| compound | symmetry | system | functional | remark | result | measured |
|---|---|---|---|---|---|---|
| SnGeF8 | - | sheet, on the lattice of TiSnF8 | HSEsol | - | ionization energy 12.46 eV | - |
| Ag1 O2 Sb1 | P4mm, No. 99 | - | SevenNet-l3i5+D3(BJ) (machine-learned potential) | - | lowest optical phonon at the zone centre (negative if imaginary) 81.98 cm⁻¹ | - |
| ε-Ti₂N | - | uniaxial strain ε = +3% along [100] | MACE-MPA-0 (machine-learned potential) | - | volume 12.5 Å³ per atom | unstrained Ti2N (P42/mnm): volume 12.37 Å³/atom (diffraction) |
| Hf1 O8 Ta2 Zr1 | Pm, No. 6 | - | MACE-MPA-0 (machine-learned potential) | - | volume 11.1 Å³ per atom | - |
| O2 Si1 | C222₁, No. 20 | - | r²SCAN | - | electron effective mass 0.55 electron masses | O2 Si1 (amorphous): electron mass 0.5 m_e (film, tunnelling effective mass, thermally grown thin oxide, Fowler-Nordheim tunnelling) |
| CuAu-type InGaAs₂ | - | - | PET-OMAD-S+D3(BJ) (machine-learned potential) | - | volume 24.6 Å³ per atom | - |
| TaMo | Cmmm | +0.75% biaxial strain in the (100) plane | PET-OMat-S (machine-learned potential) | without LO-TO splitting | highest zone-center phonon 202 cm⁻¹ | - |
| Al5 Ir1 Rh4 | P4/m, No. 83 | - | r²SCAN | - | density of states within about 0.2 eV of the Fermi level 0.242 states/eV per atom | - |
| zinc-blende CdSe | - | +2.25% shear deformation between [001] and [110] | GGA-PBEsol | - | energy relative to the unstrained cell 0.995 meV/atom; shear stress 0.504 GPa | - |
| Cu19 Mn2 Rh7 | P4/mmm, No. 123 | - | GGA-PBE | - | magnetic moment 0.00 μB per atom | - |
| Ag1 F4 Li1 | P2₁/c, No. 14 | - | r2SCAN+D3(BJ) | doubtful | hole mass (harmonic mean over directions) 4.419 m_e | - |
| As3 Ga4 N1 | P4̄3m, No. 215 | - | GGA-PBEsol | - | bulk modulus 84 GPa | - |
| Ge2 Pt5 Ru1 Si1 | Pm, No. 6 | ε_biax = +1% in the (100) plane | GGA-PBE | - | density of states within about 0.2 eV of the Fermi level 0.525 states/eV per atom; energy relative to the unstrained cell 0.976 meV/atom; mean in-plane stress, positive in tension 1.171 GPa | - |
| MnRh2Lu | Fm-3m | - | PET-OMat-S (machine-learned potential) | - | longitudinal speed of sound in a polycrystal 4.368 km/s; transverse speed of sound in a polycrystal 2.293 km/s; elastic Debye temperature 301.2 K | - |
| Se5 Ta1 Te3 W3 | Pm, No. 6 | uniaxial strain ε = +0.75% along [100] | PBE+D3(BJ) | - | computed band gap 0.00 eV | - |
| N5 Nb1 Ti4 | C2/m, No. 12 | uniaxial strain ε = +2% along [100] | WC | - | density of states within about 0.2 eV of the Fermi level 0.433 states/eV per atom | - |